Au<sub>2</sub>Cu (P-3m1, no. 164), copper-site zinc, 1-in-9 replacement
functional: DFT (PBE)
unit-cell edge length a: 2.895 Å
lattice constant c: 6.742 Å
⟨d⟩ from the doped site to its 12 NNs: 2.817 Å
change in average atomic volume: 0.441 %

PbGeO<sub>2</sub> (Pc, no. 7)
functional: rev-vdW-DF2
unit-cell edge length a: 4.973 Å
unit cell dimension b: 5.520 Å
lattice constant c: 5.179 Å
crystal density: 7.291 g/cm3
mean NN distance: 2.004 Å
lattice angle β of the conventional cell: 92.59 deg

6R-CaSi<sub>2</sub>, silicon-site arsenic (site 2 of 2), 1-in-16 replacement
functional: DFT (r2SCAN)
unit-cell edge length a: 3.876 Å
lattice constant c: 30.23 Å
⟨d⟩ from the doped site to its 3 NNs: 2.516 Å
change in average atomic volume: -0.020 %

MgCu<sub>2</sub>Sn (P6<sub>3</sub>/mmc, no. 194), tin-site lead, 1-in-6 replacement
functional: DFT (PBE)
unit-cell edge length a: 4.512 Å
lattice constant c: 7.816 Å
⟨d⟩ from the doped site to its 14 NNs: 3.046 Å
change in average atomic volume: 1.426 %

PtBi<sub>2</sub> (I4/mmm, no. 139)
functional: DFT (PBE)
unit-cell edge length a: 3.445 Å
lattice constant c: 13.00 Å
crystal density: 13.19 g/cm3
mean NN distance: 2.997 Å
min. internuclear distance: 2.997 Å
experiment: PtBi2 (pyrite, Pa-3): density 13.526 g/cm³ (298 K)

Pb<sub>3</sub>ZrTi<sub>2</sub>O<sub>9</sub> (Pmm2, no. 25)
functional: DFT (PBEsol)
unit-cell edge length a: 3.963 Å
unit cell dimension b: 11.79 Å
lattice constant c: 4.272 Å

rock-salt GeTe
functional: DFT (PBEsol)
unit-cell edge length a: 5.892 Å
crystal density: 6.504 g/cm3
mean NN distance: 2.946 Å
min. internuclear distance: 2.946 Å
experiment: a = 5.996 Å (rock salt), density 6.14 g/cm³ (halite)

cubic double perovskite Ba<sub>2</sub>MgWO<sub>6</sub>
functional: DFT (PBE)
unit-cell edge length a: 8.193 Å
experiment: a = 8.101 Å (single crystal, 100 K, single-crystal X-ray diffraction)

wurtzite ZnO (P63mc), Cl substituting for O, 1 in 18
functional: DFT (PBE)
unit-cell edge length a: 3.315 Å
lattice constant c: 5.377 Å
⟨d⟩ from the doped site to its 4 NNs: 2.428 Å
change in average atomic volume: 3.790 %

FeB<sub>4</sub> (Pnnm, no. 58)
functional: DFT (PBEsol)
unit-cell edge length a: 4.480 Å
unit cell dimension b: 5.274 Å
lattice constant c: 2.992 Å
crystal density: 4.655 g/cm3
mean NN distance: 1.760 Å
min. internuclear distance: 1.701 Å
experiment: a = 4.579, b = 5.298, c = 2.999 Å (diffraction, on the paper's own axes)

B1 NaCl
functional: DFT (PBE)
unit-cell edge length a: 5.702 Å
experiment: a = 5.64 Å

In5BN4P2 (P3m1), Si substituting for In (site 1 of 5), 1 in 15
functional: DFT (PBEsol)
unit-cell edge length a: 3.517 Å
lattice constant c: 17.80 Å
⟨d⟩ from the doped site to its 3 NNs: 1.793 Å
change in average atomic volume: -1.979 %